Calculated properties

Crystal	Space group	Case	experiment	Method	Result
ErFe2Co2B	No. 35	-	-	DFT-r2SCAN	D_calc 8.91 g/cc; energy above the convex hull of competing phases 107 meV/atom; density of states at the Fermi level 0.37 per eV per atom
Th3N4	R-3m	-	band gap = 1.7 eV, density = 10.5 g/cm³ (α)	HSE06+D3	theoretical smallest direct gap 2.80 eV; theoretical band gap in the presence of spin-orbit coupling 2.18 eV; D_calc 10.97 g/cc; energy above the convex hull of competing phases -270 meV/atom
LiMgPtGe	F-43m	wavelength: 633, thickness: 10	-	PBEsol, from the optical spectrum	plasma frequency of the conduction electrons 6.27 eV
Ga2GeSe	I-42d	-	-	DFT-r2SCAN	ion-clamped dielectric constant (r²SCAN) 12.11
Ca3Mg2Fe(CO3)6	P-1	-	-	r2SCAN+U	E_f -2.30 eV atom⁻¹
Ag2SiO3	No. 36	-	-	DFT-r2SCAN	E_f -1.55 eV atom⁻¹
La3AlBr3	No. 221	-	-	DFT-r2SCAN	D_calc 4.81 g/cc; energy above the convex hull of competing phases -18 meV/atom; cohesive energy per atom 4.29 eV atom⁻¹; density of states at the Fermi level 0.23 per eV per atom
NOBr	No. 14	-	-	DFT-HSE06	theoretical smallest direct gap 2.36 eV
chalcopyrite MgSiAs2	No. 122	-	band gap = 1.83 eV	DD-r2SCANH with spin-orbit coupling	theoretical band gap 1.99 eV
In2TeS4	I4/m	(121) surface	-	r2SCAN+rVV10	surface energy 0.47 J m⁻²
Tm2MgSe4	Fd-3m	-	-	r2SCAN+rVV10	D_calc 5.99 g/cc; energy above the convex hull of competing phases 0 meV/atom
AcAgSe2	No. 14	-	-	DFT-r2SCAN	E_f -1.57 eV atom⁻¹
ZnNi2O4	No. 141	-	-	DFT-r2SCAN	theoretical band gap 0.00 eV
Ruddlesden–Popper Sr3Ru2O7	No. 139	-	-	DFT-r2SCAN	ΔR between polarizations at 633 nm 0 points; ⟨ε_2^inter⟩ (λ = 800–2500 nm) 5.8; average 700–1350 nm optical absorption per particle volume for a small spherical nanoparticle in water 24.7 μm² per μm³; average 400–700 nm optical absorption per particle volume for a small spherical nanoparticle in water 3.6 μm² per μm³
Hf3SnO	No. 63	-	-	DFT-r2SCAN	D_calc 12.76 g/cc; energy above the convex hull of competing phases 170 meV/atom; cohesive energy per atom 6.29 eV atom⁻¹; density of states at the Fermi level 0.48 per eV per atom
BaSn3S4	No. 6	-	-	AMSET without the carriers' screening of phonons (r2SCAN's bands fitted to HSE06's, with spin-orbit coupling)	POP share of the total hole scattering rate at 900 K (pure crystal) 95 %; AMSET peak σS² along the most favorable axis divided by σS² along the least favorable axis at equal p-type doping and 900 K 10.6; maximum p-type power factor along the best axis at 900 K from AMSET 8.7 μW/(cm K²); AMSET electrical conductivity at 900 K for a hole concentration of 10¹⁹ cm⁻³ 18 S/cm; μ_h (p = 10¹⁹ cm⁻³, 900 K, AMSET) 11 cm2/V·s